Calculated properties

Compound	Space group	System	Theory	Result	observed
BeB2C2	Pmmn	-	DFT-r2SCAN	ρ 2.33 g cm⁻³; cohesive energy 6.43 eV atom⁻¹	-
TaC	I4/mmm	-	DFT-r2SCAN	volume 11.5 Å^3/atom	TaC (Fm-3m): volume = 11.04 Å³/atom (diffraction)
Zr3WOs3	R-3	(10-10) surface	DFT-r2SCAN	surface energy σ 2.58 J m⁻²	-
AlPt4Mn3	P4/mmm, tetragonal	-	DFT-r2SCAN	largest local moment 4.06 Bohr magnetons; saturation magnetic polarisation Js 0.44 T; magnitude of the spin polarization at the Fermi level 10 %; ferromagnetic stabilization energy relative to the lowest competing magnetic order -95 meV per magnetic atom	-
Sn4B2O11	P2/c, monoclinic	-	DFT-r2SCAN	volume 11.4 Å^3/atom	-
CdGeO3 ilmenite	R-3, rhombohedral	-	DFT-HSE06	calculated Eg^dir 3.52 eV	-
Sn2ZrS6	P-31m, trigonal	-	r²SCAN+rVV10	total magnetic moment per atom 0.00 μB per atom	-
Al15Ag16SbSe24S8	P1, triclinic	-	r²SCANh	formation enthalpy -0.78 eV atom⁻¹	-
RhAcSi3	C2/m, monoclinic	(310) face	DFT-r2SCAN	surface energy σ 1.20 J m⁻²	-
SiTeS	P-1, triclinic	-	r²SCAN+D4	ρ 3.48 g cm⁻³	-
PtNi4B2S	I4/mcm, tetragonal	-	DFT-r2SCAN	volume 10.3 Å^3/atom	-
Ga2Ho	Imma, orthorhombic	-	DFT-HSE06	volume 19.9 Å^3/atom	Ga2Ho (P6/mmm): volume = 20.51 Å³/atom (diffraction)